Computed values

| Crystal | Symmetry | Case | experimental value | Method | Remark | Result |
|---|---|---|---|---|---|---|
| Na2GeN2 | I4/mmm | - | - | r2SCAN | - | formation energy 0.06 eV atom⁻¹ |
| ScSb2 | I4/mcm | - | - | MACE-MPA-0 (machine-learned potential) | - | formation energy -0.56 eV atom⁻¹ |
| Na2PdF6 | P-3m1 | - | - | DD-r²SCANH | - | theoretical minimum direct band gap 6.953 eV |
| BaAu3Si | Pm-3m | - | - | PBEsol+D3 | - | electronic density of states near the Fermi level (within about 0.2 eV) 0.329 states/eV per atom |
| Cs$_5$K$_3$S$_2$Se$_2$ | Cm | -1.2% uniaxial strain along [100] | - | optB88-vdW | - | theoretical minimum direct band gap 1.850 eV |
| Ba$_4$SnSiTe$_8$ | Pm | - | - | PBEsol | - | theoretical minimum direct band gap 0.580 eV |
| IrPtGeSi | Pmc2$_1$ | - | - | r2SCAN | - | crystal density 13.20 g/cm³; mean nearest-neighbour (NN) spacing 2.405 Å; unit-cell parameter a 3.601 Å; b-axis length 6.175 Å; lattice constant c 5.520 Å; Ir-site bond length averaged over the 10 nearest neighbours 2.662 Å |
| Mg$_2$CdZnO$_4$ | Cm | -0.5% biaxial strain in the (001) plane | - | r2SCAN | - | unit-cell parameter a 11.99 Å; b-axis length 3.325 Å; lattice constant c 5.802 Å; crystal density 4.713 g/cm³; mean nearest-neighbour (NN) spacing 1.989 Å; minimum first-shell distance around Cd 2.141 Å |
| BaMgSiSn$_2$ | I$\bar{4}$m2 | on the lattice of BaMgGaSn2 | - | HSE06 | - | theoretical band gap 0.00 eV |
| zinc sulphide | P3m1 | -1% biaxial strain in the (11-20) plane | unstrained ZnS (F-43m): static permittivity = 8.9 (300 K, oscillator fit to infrared reflectivity) | r2SCAN | - | static dielectric constant ε$_0$ 8.4 |
| L11 PtCu | - | +4.5% biaxial strain in the (11-20) plane | - | HSE06 | - | lowest q = 0 optical phonon frequency ν$_{opt}$ (minus sign if imaginary) 79.87 cm⁻¹ |
| BaAlIn$_3$ | I4mm | - | - | r2SCAN | - | atomic volume 28.3 Å^3/atom |
| RhAgCu$_4$ | P4/mmm | - | - | PBEsol | - | lowest q = 0 optical phonon frequency ν$_{opt}$ (minus sign if imaginary) 87.53 cm⁻¹ |
| CsNaPdH$_2$ | I4mm | - | - | PBEsol | without LO-TO splitting | highest Γ-point phonon frequency 1768 cm⁻¹ |
| Rb$_2$KTcO$_4$ | I$\bar{4}$ | at 5 GPa | - | optB88-vdW | - | theoretical minimum direct band gap 1.251 eV |
| K$_2$PdS$_2$ | Cmc2$_1$ | - | - | BLYP | - | theoretical band gap 1.16 eV |